Calculated properties

Measurements on Sr2InTaO6 (I4/m) find a volume of 13.68 Å³/atom (diffraction). Sr₂InTaO₆ [I4/m] was studied in PET-OMat-S (machine-learned potential), where its volume equals 14 Å³/atom.
Hf₂MoSi₆ [I4/mmm] was studied in MACE-MPA-0 (machine-learned potential), where its volume equals 15 Å³/atom.
Ba₃HfSn₂O₉ [P4/mmm] ((001) in-plane biaxial strain of -3%) was studied in optB88-vdW, where its volume equals 14 Å³/atom.
Within DFT (PBEsol), Ba₂TiTaO₆ [P4/mmm] ((001) in-plane biaxial strain of +0.5%) is found to have a volume of 13 Å³/atom.